DFT results

Compound	Space group	Case	Functional	Result	expt.
Zr3SeS5	R3	-	GW (G0W0@r2SCAN)	calculated smallest direct gap 2.253 eV	-
MgGa2GeN4	I-42m	-	LDA (VWN)	calculated smallest direct gap 2.192 eV	-
Pb3CdS2Se2	R3m	-1.5% uniaxial strain parallel to [11-20]	r2SCANh+SOC	calculated smallest direct gap 0.780 eV; E(ε) − E(0) 2.490 meV atom⁻¹; uniaxial stress (tension positive) -0.947 GPa	-
Ga2AlB3N2P4	Cm	-	r2SCAN meta-GGA	calculated smallest direct gap 0.459 eV	-
B-tantala	-	-	HISS	calculated smallest direct gap 5.761 eV	Ta2O5 (Amm2): band gap 4.0 eV (powder, diffuse reflectance)
MgCd2ZnTe4	P-42m	-	revM11	calculated smallest direct gap 5.946 eV	-
Cd3STe2	P3m1	-	MGGAC	calculated smallest direct gap 1.206 eV	-
Pb2SnSTe2	P-3m1	-	GW (G0W0@PBEsol)	calculated smallest direct gap 0.623 eV	-